Computed values

[vdW-DF2] hexagonal LaRh5 (P6/mmm, no. 191), constrained to the LaCo5 lattice: calculated E_g = 0.00 eV
[LDA] Mo4SeTe7 (P3m1): calculated E_g = 0.36 eV
[LDA] Ta2Si2CGe3 (Cmm2), at 8 GPa: calculated E_g = 0.00 eV
[revPBE] Fe2IrPd (P4/mmm), -1.6% biaxial strain in the (001) plane: calculated E_g = 0.00 eV
[PBEsol] tetragonal AgInFe2Te4 (I-42m, no. 121), (001) biaxial strain, ε_∥ = +1.5%, ε_⊥ = 0: calculated E_g = 0.00 eV
[HSE06@PBE] trigonal CsRbPb2Sn2O7 (P3, no. 143), uniaxial strain ε = +3% along [1-100] (remark: doubtful: the cells may differ in a second way, such as a distortion that only some of them made, so their differences needn't come from the stated change): calculated E_g = 3.78 eV
[HSE06@PBE] InGa3O6 (R3): calculated E_g = 3.76 eV [experimental value: (In0.25Ga0.75)2O3 (alloy): band gap 4.55 eV (PLD film)]
[PBE+D3(BJ)] hexagonal HgS (P63mc, no. 186): calculated E_g = 0.00 eV [experimental value: HgS (α (cinnabar, hexagonal), P3121): band gap 2.0 eV]
[HSEsol] Ga2Sb4Te9, two-dimensional crystal (remark: doubtful: the step to a band edge, which was taken from another method's bands, may not hold here): calculated E_g = 0.45 eV
[r2SCAN] GaB2N2P (P3m1): calculated E_g = 1.00 eV
[rSCAN] In (Im-3m): calculated E_g = 0.00 eV [experimental value: In (phase not stated): band gap 0 eV (a metal, no gap)]
[GFN1-xTB (tight binding)] hexagonal WMoSe4 (P-6m2, no. 187), +1% (0001) biaxial strain (remark: doubtful: it relaxed to a cell whose proportions differ from the given one's by over 8%): calculated E_g = 0.93 eV [experimental value: Mo0.5W0.5Se2 (monolayer, P63/mmc): optical gap 1.57 eV (monolayer, 300 K, photoluminescence)]